First-principles data

CaMg2Bi2 (P-3m1) by PBEsol+D3(BJ) -> directional harmonic mean hole mass ⟨1/mh*⟩⁻¹ 0.113 m₀ [expt.: hole mass 0.46 m_e (single crystal, density-of-states mass from room-temperature Seebeck and Hall data)]
sphalerite-type CdTe, at 4 GPa by PW91 -> directional harmonic mean hole mass ⟨1/mh*⟩⁻¹ 0.169 m₀ [expt.: CdTe (zincblende, F-43m) at ambient pressure: hole mass 0.66 m_e (77 K)]
zinc-blende ZnS (F4̄3m, #216), +2.4% biaxial strain in the (001) plane, other dimensions held by DFT-LDA -> directional harmonic mean hole mass ⟨1/mh*⟩⁻¹ 0.326 m₀, strain-induced change in total energy 12.06 meV atom⁻¹, average of the two in-plane principal stresses (tension taken as positive) 4.089 GPa [expt.: unstrained ZnS (zincblende, F-43m): hole mass 0.59 m_e (300 K)]
ordered Sc₀.₅Al₀.₅N (P3m1, #156) by DFT (PBEsol) (remark: doubtful) -> directional harmonic mean hole mass ⟨1/mh*⟩⁻¹ 7.864 m₀
wurtzite ZnSe (P63mc) by mBJ -> directional harmonic mean hole mass ⟨1/mh*⟩⁻¹ 0.449 m₀ [expt.: ZnSe (zincblende, F-43m): hole mass 0.6 m_e (300 K)]
CaZnO2 (I41/amd) by DFT-LDA (remark: doubtful) -> directional harmonic mean hole mass ⟨1/mh*⟩⁻¹ 1.134 m₀
SiC (P3m1, #156), at 2.5 GPa by DFT (PBE) -> directional harmonic mean hole mass ⟨1/mh*⟩⁻¹ 0.572 m₀ [expt.: SiC (4H, P63mc) at ambient pressure: hole mass 1 m_e (density-of-states)]
layered LiCoO2 (R-3m), at 10 GPa by DFT (r2SCAN) (remark: doubtful) -> directional harmonic mean hole mass ⟨1/mh*⟩⁻¹ 3.164 m₀
ZnTe (F4̄3m, #216), +1% biaxial strain in the (001) plane, other dimensions held by LAK -> directional harmonic mean hole mass ⟨1/mh*⟩⁻¹ 0.232 m₀, strain-induced change in total energy 1.948 meV atom⁻¹, average of the two in-plane principal stresses (tension taken as positive) 0.790 GPa [expt.: unstrained ZnTe (zinc blende, F-43m): hole mass 0.6 m_e (single value)]
ordered In₀.₅Al₀.₅Sb (P4̄m2, #115), on the lattice of GaAlSb2 by vdW-DF-cx -> directional harmonic mean hole mass ⟨1/mh*⟩⁻¹ 0.133 m₀
CdZn₂SSe₂ (I4̄m2, #119) by DFT (PBEsol) -> directional harmonic mean hole mass ⟨1/mh*⟩⁻¹ 0.231 m₀, Hill-averaged shear modulus GH 23.82 GPa, E_VRH 63.62 GPa, C11 103.3 GPa, C12 33.97 GPa
cubic SrF2 (Fm-3m), at 10 GPa by DFT (PBEsol) (remark: doubtful) -> directional harmonic mean hole mass ⟨1/mh*⟩⁻¹ 1.946 m₀